Calculated properties

[r2SCAN] triclinic SnGeSi2O8 (space group No. 1): volume = 18 Å³ per atom
[r2SCAN] ZnSiO3 (space group R3c): volume = 8 Å³ per atom [expt.: ZnSiO3 (C2/c): volume = 11.05 Å³/atom (diffraction)]
[PBEsol] tetragonal HfZrO4 (space group No. 88): volume = 11 Å³ per atom
[PBE+D3+SOC] tetragonal CsKCl2 (space group No. 123): volume = 39 Å³ per atom